Computed values

compound  symmetry  system  functional  result  experiment
orthorhombic BaI2  Pnma  -  DFT-PBE  computed min. direct gap 3.530 eV  -
GaAlO₃  R3̄, #148  constrained to the GaFeO₃ lattice  DFT-PBEsol  computed min. direct gap 3.290 eV  GaAlO3 (alloy, R-3c): band gap = 6.45 eV (film, XPS energy-loss onset)
NaYMn₃O₈  P3m1, #156  -  PBE+U  largest local spin magnetic moment μ_spin 3.140 μB  -
CdSiN₂  R3m, #160  (0001) plane strained biaxially by +0.5%  DFT (LDA)  energy difference ΔE with respect to the unstrained lattice 0.236 meV atom⁻¹; mean in-plane stress (negative in compression) 1.405 GPa  -
antiperovskite Ca₃SnO  Pm3̄m, #221  -  SevenNet-l3i5 (machine-learned potential)  Voigt–Reuss–Hill shear modulus 32.08 GPa; Young's modulus (Voigt–Reuss–Hill average) 81.07 GPa; elastic stiffness coefficient c11 93.91 GPa; elastic stiffness coefficient c12 38.79 GPa; elastic stiffness coefficient c44 35.50 GPa  -
ordered Ga₀.₇₅Al₀.₂₅N  P4̄3m, #215  +0.5% strain applied along the [111] axis  WC  computed energy gap 2.02 eV  Ga0.75Al0.25N (alloy, P63mc): band gap = 3.95 eV (film, 106 nm, 300 K, spectroscopic ellipsometry)
TiVO₄  Pmn2₁, #31  -  AM05  largest local spin magnetic moment μ_spin 0.940 μB  -
Mg₂ZnO₃  P3̄m1, #164  (0001) plane strained biaxially by -1.2%  PET-OMAD-S+D3(BJ) (machine-learned potential)  atomic volume 9.1 Å³ per atom  -
Sc4AlInN6  C2/m  +0.5% uniaxial strain along [010]  DFT-PBEsol  maximum distance from N to its first-shell neighbors 2.392 Å; mean transverse normal strain -0.104 %  -
Sn₅Ge  F222, #22  -  DFT-PBEsol  atomic volume 25.4 Å³ per atom  -
ordered Ta₀.₅Nb₀.₅Al₃  C2/m, #12  pressurized to 8 GPa  DFT-PBE  electronic DOS in a window of about ±0.2 eV centered on the Fermi energy 0.125 states/eV per atom  -
SnGeSiN4  Pm  -  PET-OMAD-S (machine-learned potential)  Debye temperature Θ_D from the average sound velocity 469.5 K  -
ordered In₀.₅Al₀.₅P₀.₅As₀.₅  Pmm2, #25  uniaxial [001] strain of +1%, laterally clamped  AM05  computed min. direct gap 1.008 eV  -
WTiO₄  P2₁/c, #14  -2% strain applied along the [100] axis  PET-OMat-S (machine-learned potential)  energy difference ΔE with respect to the unstrained lattice 2.951 meV atom⁻¹; uniaxial tensile stress (negative in compression) -3.617 GPa  -
NaCuTiN₂  P4̄m2, #115  -  GW (G₀W₀@LDA)  computed energy gap 1.71 eV  -
TiSn3S8  R-3m  +3% uniaxial strain along [11-20]  DFT-PBEsol  energy difference ΔE with respect to the unstrained lattice 3.161 meV atom⁻¹; uniaxial tensile stress (negative in compression) 1.629 GPa  -